CoLi$_2$Cl$_4$ [Cmmm], uniaxial strain ∥ [010]: +1.5%, transverse dimensions constant
functional: r2SCANh
highest spin moment of any atom: 2.650 μB
measured: CoLi2Cl4 (Cmmm): ordered moment 2.19 μB (for Co, in a crystal that orders only below 7 K, at 3.5 K, by neutron diffraction, on a powder)

strontium selenogallate [Cccm], (010) plane strained biaxially by +2.4%
functional: r²SCAN
harmonic mean of the directional hole effective masses: 0.719 m_e
energy difference ΔE with respect to the unstrained lattice: 7.739 meV per atom
mean in-plane stress (negative in compression): 1.884 GPa